DFT results

With LDA, we obtain for Sc4BiSe3 in Pmmm, orthorhombic an electronic density of states near the Fermi level (within about 0.2 eV) of 0.581 states/eV per atom.

With GLLB-SC, we obtain for Pb2HgTe2Cl2 in C2/m, monoclinic a hole eff. mass (directional harmonic avg.) of 0.620 mₑ.

Calculations on LuCu4Al8 in I4/mmm, tetragonal with r2SCAN yield an electronic density of states near the Fermi level (within about 0.4 eV) of 0.240 states/eV per atom.

Calculations on Ga4B2N4AsP in Cm, monoclinic with PBEsol yield a mean atomic volume of 11.8 Å3/atom.

Calculations on Sr3C in Cmme, orthorhombic (under 1 GPa pressure) with PBEsol yield an electronic density of states near the Fermi level (within about 0.2 eV) of 1.077 states/eV per atom.

Measurements on CaMoO4 (I41/a) find a band gap of 3.79 eV (tetragonal scheelite, powder, UV-vis diffuse reflectance). Calculations on scheelite-type calcium molybdate in I41/a, tetragonal with GW (G0W0 from PBE) yield a calculated bandgap of 5.60 eV.

With rVV10, we obtain for Pb2GeCl6 in R-3m, rhombohedral an electron band mass of 0.72 mₑ.

With vdW-DF3-opt2, we obtain for Sr2CaTi3O9 in Pm, monoclinic a calculated Eg^dir of 2.228 eV.